PBEsol run on rhombohedral MgSiN2 (magnesium silicon nitride) (No. 166) finished: lattice constant a = 2.831 Å, lattice constant c = 14.57 Å, density = 3.959 g/cm³, mean distance to the nearest neighbour = 1.985 Å, shortest distance between two atoms = 1.928 Å; vs lab value: a = 2.838, c = 14.558 Å (powder); MgSiN2 (Pna21): density = 3140 kg/m³, or 3.14 g/cm³ (ceramic, 300 K)
PBE+D3(BJ) run on monoclinic Zr2TiSSe5 (No. 8), sheet, 2-layer-thick film finished: cleavage energy = 0.49 J/m2
WC run on orthorhombic ordered W0.8Mo0.2N (No. 38), W-site Zr (site 3 of 4), 25% Zr doping finished: density of states within about 0.4 eV of the Fermi level = 0.410 states/eV per atom
PBE run on orthorhombic Mo2WAl (No. 44) finished: volume = 15.6 Å³/atom
PBE run on FeSi-type PtAl (remark: doubtful) finished: density of states within about 0.4 eV of the Fermi level = 0.178 states/eV per atom
PET-MAD-S 1.6 (machine-learned potential) run on monoclinic AlInGa2Sb3As (No. 6) finished: energy of formation = -0.24 eV/atom
PBE run on orthorhombic NaBiS2 (sodium bismuth disulfide) (No. 43), (0 1 0)-oriented surface, film thickness 5.8 Å finished: ionization energy = 4.90 eV
PBE0@PBE run on trigonal ZrSSe (No. 164), sheet, 1 monolayer finished: ionization energy = 6.66 eV
PBE run on orthorhombic ordered Zr0.5Ti0.5C(0 1 0) (No. 59), film thickness 9.1 Å finished: computed band gap = 0.00 eV
PBEsol run on trigonal lithium metaniobate finished: computed band gap = 3.49 eV; vs lab value: band gap = 4.0 eV (approximate value)
vdW-DF-C09 run on NaO3Cl (P21/m), (001) surface, 18.7 Å film finished: surface energy = 0.35 J/m2
r²SCAN run on Bi4O4I3Br (Pm) finished: mean distance from Br to its 3 nearest neighbours = 3.235 Å, mean distance from I to its 3 nearest neighbours = 3.357 Å
PBE+D3 run on orthorhombic Ga3PAs2(0 1 0) (No. 44), film thickness 17.8 Å finished: electron affinity = 3.99 eV
r²SCAN run on orthorhombic ordered Ge1.5Si1.5N4 (No. 44), neutral N monovacancy (site 3 of 4), 28 atoms per supercell (remark: doubtful) finished: net spin moment of the cell = 0.335 μB, largest spin moment on one atom = 0.060 μB
HSE06@PBE run on α-quartz silicon(IV) oxide(10-10), film thickness 11.6 Å finished: electron affinity = 4.50 eV; vs lab value: SiO2 (amorphous): electron affinity = 0.9 eV (298 K)
PBE run on orthorhombic NbCo2SbS2 (No. 31), neutral Sb monovacancy, 24-atom supercell, elemental reference states (remark: doubtful: it includes the strain energy of another functional's geometry) finished: defect formation energy = 1.76 eV